First-principles data

When the (1 0 0) surface plane of TiIn (space group Pmma, orthorhombic) (9.7 Å thick film) is calculated with PBEsol, the E_vac − EF is 4.3 eV. We ran HISS on a (110) film of CaLaCuGa (roughly 10 Å in thickness, outermost Ca sites occupied by Ba) and found that its E_vac − EF is 2.3 eV. When a W-for-Ge substitution in scheelite-type HfGeO4 (site fraction 1/4) is calculated with mBEEF (remark: doubtful: it includes the strain energy of another functional's geometry), the energy of substitution is 1.5 eV. When the (0 1 0) surface plane of SrPd2Bi (space group Pna21, orthorhombic) (9.7 Å thick film) is calculated with PET-OMAD-S (machine-learned potential), the surface formation energy is 0.8 J/m². We ran PBEsol on GaSiO3 (space group P-31m, trigonal) and found that its heat of formation is -2.2 eV per atom. When a (110) film of TiMoGe4 (~8 Å thick, indexed on the ordered crystal's axes, outermost Ge replaced by Al) is calculated with vdW-DF3-opt1, the theoretical energy gap is 0.0 eV. We ran HSE06 on a neutral N vacancy (next to 3 Al and 1 Nb) in Nb3AlC2N2 (space group P3m1) (32-atom cell, from the pure elements) (remark: doubtful: it includes the strain energy of another functional's geometry) and found that its formation energy E_f is 3.7 eV. When LaNiZn (space group P-62m, hexagonal) is calculated with r²SCAN, the density of states N(E) averaged over approximately EF ± 0.4 eV is 0.652 states/eV per atom. When ScAgGa (space group Immm) is calculated with r²SCAN, the density of states N(E) averaged over approximately EF ± 0.2 eV is 0.626 states/eV per atom. When Ti on a lattice site in Mo (site fraction 1/32) is calculated with r²SCAN (remark: doubtful), the energy of substitution is -0.9 eV. When W3Ru3Pt2 (space group Pmmm, orthorhombic) is calculated with PBEsol, the density of states N(E) averaged over approximately EF ± 0.4 eV is 0.644 states/eV per atom. When a neutral Hf interstitial in HfZrSe3Te (space group Pm) (24-atom cell, from the pure elements) is calculated with HSE06+D3(BJ) (remark: doubtful: it includes the strain energy of another functional's geometry), the formation energy E_f is -1.1 eV. When RhAsS (space group P213) is calculated with revTPSS, the strong-absorption onset (α = 10 μm⁻¹) is 1.764 eV, the 589 nm reflectivity is 54.31 %, the RI at 589 nm is 5.684, the optical extinction coefficient at a wavelength of 589 nm is 2.255, the RI at 193 nm is 1.342 and the optical extinction coefficient at a wavelength of 193 nm is 2.230. We ran r²SCAN on a Mo-for-Pt substitution in Cu3Au-type TiPt3 (site fraction 1/24) (remark: doubtful) and found that its density of states N(E) averaged over approximately EF ± 0.4 eV is 0.482 states/eV per atom. When the (0 1 0) surface plane of HfZr2Rh2NiAl3 (space group Amm2, orthorhombic) (18.2 Å thick film) is calculated with r2SCAN+rVV10, the E_vac − EF is 3.8 eV. We ran HSE06 on a Cu-for-Ni substitution (16-fold site) in TaNi5 (space group F-43m, cubic) (site fraction 1/20) and found that its density of states N(E) averaged over approximately EF ± 0.4 eV is 0.456 states/eV per atom. We ran EAM (force field) on NiAgCu5 (space group R3m) and found that its polycrystalline shear modulus in the Voigt-Reuss-Hill approximation is 30.43 GPa, its E_Hill is 84.25 GPa, its single-crystal elastic constant C11 is 163.7 GPa, its single-crystal elastic constant C12 is 94.80 GPa, its single-crystal elastic constant C13 is 87.94 GPa and its single-crystal elastic constant C33 is 234.5 GPa. When In substituting for Sn in stannite Cu2HgSnSe4 (space group I-42m) (1 in 5) is calculated with N12, the energy of substitution is 0.0 eV. We ran PBEsol on Pt2NiSi4 (space group R-3m, rhombohedral) and found that its heat of formation is -0.5 eV per atom. As measured, undoped Sr2SnO4 (Cmce) has an optical gap of 4.6 eV (roughly, at an unstated temperature, by optical absorption). We ran HSE06 on a P-for-Sn substitution in Sr2SnO4 (space group P42/ncm, tetragonal) (site fraction 1/4) and found that its theoretical largest gap near EF is 2.680 eV and its theoretical energy separation between the highest filled and lowest empty states is 0.000 eV. We ran r2SCAN+SOC on the (1 0 0) surface plane of CaScTiPt2 (space group I-4m2, tetragonal) (10.9 Å thick film) and found that its E_vac − EF is 3.4 eV. When I substituting for Te in Ir2AuTe4 (space group Fd-3m) (1 in 32) is calculated with BEEF-vdW, the density of states N(E) averaged over approximately EF ± 0.4 eV is 0.369 states/eV per atom. We ran AM05 on the (11-20) surface of Co2NiAl4 (space group R3m) (5.4 Å film) and found that its density of states N(E) averaged over approximately EF ± 0.2 eV is 0.973 states/eV per atom, its degree of spin polarisation around EF is -36.32 % and its max. atomic spin moment ms is 1.225 Bohr magnetons. We ran r²SCAN on Ti2Nb2Mo2CoCu (space group P-4m2, tetragonal) and found that its net magnetic moment μ is 0.1 μB/atom.